Simulation summary

* Cu5AuGe5BO18 (space group P1): r2SCAN+U bulk elastic modulus 71 GPa
* Nb2O5 (space group Pmmn): r2SCAN+rVV10 shear modulus G 56 GPa, elastic modulus 150 GPa [expt.: Nb2O5 (P2/m): shear modulus 58.5 GPa (polycrystal, 295 K, sonic resonance); Nb2O5 (phase not stated): Young's modulus 180 GPa (298 K)]
* GaAsO4 (space group Cmcm): hybrid DFT (HSE06) calculated bandgap energy 4.05 eV
* Li4MgN2 (space group R-3m): DFT (r2SCAN) net magnetic moment μ 0.00 μB per atom
* Cu₂NiGe (space group Pmmn, no. 59): DFT (LDA) bulk elastic modulus 190 GPa
* La2IrSi3 (space group C2221): r2SCAN+rVV10 theoretical density 7.17 g cm⁻³, decomposition energy (negative if stable) 49 meV/atom, E_coh 6.03 eV/atom, density of states at the Fermi energy 0.61 per eV per atom
* BeSi₄O₉ (space group C2, no. 5): derived from a search for surface states (r2SCAN) (remark: may differ on a face or cut of like energy) surface-to-bulk band gap ratio (semilocal DFT) 88 %
* cubic BaMoO₃, Vac_O⁰ center, μ_O at the O-rich limit: DFT (r2SCAN) ΔEf 5.76 eV